Computed values

hexagonal HfTe2 (space group P6_3mc, No. 186), (0001)-plane biaxial strain: -1% / hybrid DFT (HSE06) / theoretical VBM–CBM gap: 0.00 eV
tetragonal ordered Cd0.8Hg0.2S (space group I-4m2, No. 119) / DFT (PBEsol) (remark: doubtful) / mean high-frequency relative permittivity: 7.368 / n_avg (long-wavelength limit, mean over directions): 2.714
Ba4SeS2Te (space group Pmmm), +0.5% uniaxial strain along [001] / DFT (PBEsol) / low-frequency dielectric constant: 18.6
trigonal CrVC (space group P3m1, No. 156), fixed HfCrC cell / DFT (PBEsol) / density of electronic states g(E) within roughly 0.2 eV on either side of the Fermi level: 0.613 states/eV per atom / ⟨v_F⟩: 2.821 10⁵ m/s
cubic InCoMn2 (space group F-43m, No. 216) / DFT (r2SCAN) (remark: not the ground state) / cell length a: 6.170 Å / D_calc: 8.019 g/cc / average nearest-neighbour interatomic distance: 2.672 Å / minimum first-shell coordination distance d_min of In: 2.672 Å / maximum distance from In to its first-shell neighbors: 2.672 Å [experiment: a = 6.142 Å (polycrystal, powder XRD)]
tetragonal ZnSiN2 (space group I-42d, No. 122), +2.4% biaxial strain in (001), no Poisson relaxation / DFT (PBEsol) / low-frequency dielectric constant: 10.5
PtSe2 (space group Pnnm) / WC / density of electronic states g(E) within roughly 0.2 eV on either side of the Fermi level: 0.523 states/eV per atom
tetragonal ordered Ba0.8Ca0.2Te (space group I4/mmm, No. 139) / DFT (r2SCAN) / low-frequency dielectric constant: 16.7
trigonal Lu2BaSe3 (space group P-3m1, No. 164) / DFT (PBEsol) (remark: without LO-TO splitting) / highest phonon wavenumber at q = 0 (without LO–TO splitting): 185 1/cm
tetragonal InLaAl2Si (space group I4mm, No. 107) / DFT (r2SCAN) / c-axis resistivity scaling figure of merit (ρ_0λ): 15.59 10⁻¹⁶ Ω m²
tetragonal ordered Mg0.4Zn0.6Te (space group I-4m2, No. 119), uniaxial strain ε = +0.75% along [110] / MACE-MPA-0 (machine-learned potential) / strain energy E_s: 0.150 meV atom⁻¹ / axial stress under uniaxial loading (tensile positive): 0.204 GPa
rhombohedral Al6GaP7 (space group R3m, No. 160) / DFT (r2SCAN) (remark: without LO-TO splitting) / highest phonon wavenumber at q = 0 (without LO–TO splitting): 490 1/cm
tetragonal Pb2Ni2BaO7 (space group I4/mmm, No. 139), fixed BaNi2Sn2O7 cell / r2SCAN+rVV10 / magnetic moment: 0.33 μB per atom
tetragonal GaNi2Ti3 (space group P4/mmm, No. 123) / DFT (PBEsol) / theoretical VBM–CBM gap: 0.00 eV
tetragonal Al3Cu3NbMo (space group P4mm, No. 99) / AM05 / V/N: 14.1 A^3/atom
A15 V3Ga (space group Pm-3n) / DFT (r2SCAN) / density of electronic states g(E) within roughly 0.2 eV on either side of the Fermi level: 1.712 states/eV per atom
tetragonal GaMnGe (space group P4/nmm, No. 129) / hybrid DFT (HSE06) / lowest optical-branch frequency at the BZ center (negative for an imaginary mode): 81.54 1/cm
InAl3P2Sb2 (space group P3m1) / r2SCAN+D3(BJ)-ATM / electron band mass: 0.23 m₀
trigonal HfCrAs2 (space group P-3m1, No. 164), (0001)-plane biaxial strain: -2% / HSEsol / magnetic moment: 0.00 μB per atom
hexagonal Ga2Pt3Sr (space group P6/mmm, No. 191) / rev-vdW-DF2 / E_form: -0.83 eV per atom
rhombohedral Ba4N2HBr (space group R-3m, No. 166), (0001)-plane biaxial strain: +1.5% / DFT (PBEsol) / lowest optical-branch frequency at the BZ center (negative for an imaginary mode): 21.35 1/cm
Heusler LuCu2In (space group Fm-3m) / DFT (r2SCAN) / V/N: 17.1 A^3/atom [experiment: volume 17.24 Å³/atom (diffraction)]
Mg3Sc3Cu2 (space group P-62m) / PET-OMat-S (machine-learned potential) / Voigt–Reuss–Hill shear modulus: 26.94 GPa / modulus of elasticity (Hill average): 70.11 GPa / elastic stiffness c11: 95.99 GPa / elastic stiffness c12: 49.51 GPa / elastic stiffness c13: 38.72 GPa / elastic stiffness c33: 85.87 GPa
monoclinic InGa2NSb2 (space group Cm, No. 8) / DFT (PBEsol) / density of electronic states g(E) within roughly 0.4 eV on either side of the Fermi level: 0.100 states/eV per atom
RbNiAsF6 (space group P3) / DFT (r2SCAN) / magnetic moment: 0.22 μB per atom
orthorhombic PtTa5 (space group Cmmm, No. 65) / HSE12s / bulk modulus K: 228 GPa
tetragonal Al6RhBa (space group P4/mmm, No. 123) / hybrid DFT (HSE06) / theoretical VBM–CBM gap: 0.00 eV
orthorhombic PdY (space group Cmcm, No. 63), uniaxial strain ε = +2.4% along [010] / HSE03 / lowest optical-branch frequency at the BZ center (negative for an imaginary mode): 89.08 1/cm
tetragonal In4Sr (space group I4/mmm, No. 139) / hybrid DFT (HSE06) / density of electronic states g(E) within roughly 0.2 eV on either side of the Fermi level: 0.211 states/eV per atom
cubic PtCuSb (space group F-43m, No. 216) / hybrid DFT (HSE06) / lowest optical-branch frequency at the BZ center (negative for an imaginary mode): 133.1 1/cm
tetragonal La3O4Cl (space group P4/mmm, No. 123) / DFT (PBEsol) (remark: doubtful) / hole eff. mass (directional harmonic avg.): 1.849 m₀
CaPd2P4 (space group I4/mmm) / rSCAN (remark: doubtful: it includes the strain energy of another functional's geometry) / E_form: -0.63 eV per atom